DFT results

Crystal; Space group; Case; Method; Result; expt.
thortveitite (scandium disilicate); -; -; PBE; "density 3.295 g/cm3; average nearest-neighbor distance 1.724 Å; unit-cell parameter a 6.558 Å; unit-cell parameter b 8.590 Å; lattice constant c 4.737 Å; ∠(a, c) of the conventional cell 102.9 deg"; density = 3.39 g/cm³, a = 6.503, b = 8.498, c = 4.682 Å (structure refinement, on the paper's own axes)
zinc germanium arsenide; #115; -; r2SCAN; "density 5.297 g/cm3; average nearest-neighbor distance 2.436 Å; unit-cell parameter a 3.985 Å; lattice constant c 5.682 Å; minimum pair distance r_min around Zn sites 2.425 Å"; ZnGeAs2 (chalcopyrite, I-42d): density = 5.32 g/cm³
IrCo2Si6; Immm; -; PBEsol; "density 6.611 g/cm3; average nearest-neighbor distance 2.320 Å; unit-cell parameter a 3.796 Å; unit-cell parameter b 5.560 Å; lattice constant c 11.39 Å; mean bond length between the Ir site and its 8 nearest neighbours 2.447 Å"; -
BaPbRu2O6; #121; -; PBEsol; "density 8.597 g/cm3; average nearest-neighbor distance 2.119 Å; unit-cell parameter a 5.582 Å; lattice constant c 7.968 Å; mean bond length between the Ba site and its 8 nearest neighbours 2.739 Å"; -
PbHgSeTe; #160; -; PBEsol; "density 6.872 g/cm3; average nearest-neighbor distance 2.787 Å; unit-cell parameter a 4.641 Å; lattice constant c 23.88 Å; mean bond length between the Pb site and its 4 nearest neighbours 2.987 Å"; -
NbSSe; P-6m2; P-6m2 order with 5% unlike pairs; PBE+D3(BJ); "density 5.843 g/cm3; average nearest-neighbor distance 2.516 Å; unit-cell parameter a 3.360 Å; lattice constant c 23.71 Å"; -
K2CoTiO4; Pmm2; -; PBEsol; "density 4.357 g/cm3; average nearest-neighbor distance 2.066 Å; unit-cell parameter a 2.948 Å; unit-cell parameter b 4.543 Å; lattice constant c 7.086 Å; mean bond length between the Co site and its 6 nearest neighbours 2.051 Å"; -
indium; #139; -; r2SCAN; density 7.237 g/cm3; density = 7.3 g/cm³ (face-centred tetragonal, 293.2 K)
MgAl2ZrO6; #51; Pmma site ordering, fraction of unlike pairs = 67%; PBEsol; "density 4.651 g/cm3; average nearest-neighbor distance 1.912 Å; unit-cell parameter a 7.394 Å; unit-cell parameter b 5.125 Å; lattice constant c 5.002 Å"; -
SnSi3; #42; -; PBE; "density 3.343 g/cm3; average nearest-neighbor distance 2.433 Å; unit-cell parameter a 4.050 Å; unit-cell parameter b 9.706 Å; lattice constant c 10.26 Å; mean bond length between the Sn site and its 4 nearest neighbours 2.610 Å"; -
AgCd2InSe4; #8; -; PBE; "density 5.385 g/cm3; average nearest-neighbor distance 2.638 Å; unit-cell parameter a 14.45 Å; unit-cell parameter b 4.350 Å; lattice constant c 7.590 Å; ∠(a, c) of the conventional cell 99.41 deg"; -
W3MoTe8; P-6m2; -; rVV10; "density 8.679 g/cm3; average nearest-neighbor distance 2.767 Å; unit-cell parameter a 3.597 Å; lattice constant c 28.49 Å; mean bond length between the Te site and its 3 nearest neighbours 2.767 Å"; -
Ta2Nb2ZrWN6; P-6; -; PBE; "density 10.76 g/cm3; average nearest-neighbor distance 2.090 Å; unit-cell parameter a 5.248 Å; lattice constant c 5.869 Å; mean bond length between the Zr site and its 6 nearest neighbours 2.225 Å"; -
Mg6TeSO12; R-3; -; r2SCAN; "density 4.029 g/cm3; average nearest-neighbor distance 1.854 Å; unit-cell parameter a 8.368 Å; lattice constant c 10.14 Å; mean bond length between the S site and its 6 nearest neighbours 1.697 Å"; -
tetragonal PbTiO3; P4mm; -; PBE; "density 7.162 g/cm3; average nearest-neighbor distance 1.993 Å; unit-cell parameter a 3.842 Å; lattice constant c 4.760 Å; mean bond length between the Pb site and its 12 nearest neighbours 2.930 Å"; density = 7.82 g/cm³ (macedonite, tetragonal, natural mineral), a = 3.897 Å (tetragonal perovskite, ceramic, X-ray diffraction)
rock-salt tin telluride; #225; -; PBEsol; "density 6.614 g/cm3; average nearest-neighbor distance 3.139 Å; unit-cell parameter a 6.277 Å; mean bond length between the Sn site and its 6 nearest neighbours 3.139 Å"; density = 6.5 g/cm³, a = 6.327 Å (cubic, 298 K)
silver gallium telluride; #31; -; PBEsol; "density 5.977 g/cm3; average nearest-neighbor distance 2.617 Å"; AgGaTe2 (chalcopyrite, I-42d): density = 6.05 g/cm³ (X-ray)
LiNd2AgSb4; P-4m2; -; PBE; "density 7.185 g/cm3; average nearest-neighbor distance 3.013 Å; unit-cell parameter a 4.393 Å; lattice constant c 10.66 Å; mean bond length between the Sb site and its 8 nearest neighbours 3.143 Å"; -
Y6ScGaN8; C2/m; -; PBEsol; "density 5.914 g/cm3; average nearest-neighbor distance 2.336 Å; unit-cell parameter a 21.86 Å; unit-cell parameter b 3.348 Å; lattice constant c 5.865 Å; ∠(a, c) of the conventional cell 95.95 deg"; -
NbSi6C5Ge2; #160; -; rev-vdW-DF2; "density 4.098 g/cm3; average nearest-neighbor distance 2.054 Å; unit-cell parameter a 3.120 Å; lattice constant c 67.29 Å; mean bond length between the Nb site and its 4 nearest neighbours 2.082 Å"; -
In4Se3S; #187; -; PBE+D3(BJ); "density 5.356 g/cm3; average nearest-neighbor distance 2.624 Å; unit-cell parameter a 3.985 Å; lattice constant c 32.84 Å"; -
CuGa2Al3O8; #1; -; PBE; "density 4.739 g/cm3; average nearest-neighbor distance 1.863 Å; unit-cell parameter a 3.102 Å; unit-cell parameter b 5.453 Å; lattice constant c 8.681 Å; mean bond length between the Ga site and its 6 nearest neighbours 2.064 Å"; -
AuAlTeSe; #129; -; PBEsol; "density 7.960 g/cm3; average nearest-neighbor distance 2.603 Å; unit-cell parameter a 3.788 Å; mean bond length between the Te site and its 3 nearest neighbours 2.808 Å"; -
GaAlBi2; #115; -; PBE; "density 6.375 g/cm3; average nearest-neighbor distance 2.791 Å; unit-cell parameter a 4.568 Å; lattice constant c 6.424 Å; mean bond length between the Bi site and its 4 nearest neighbours 2.792 Å"; -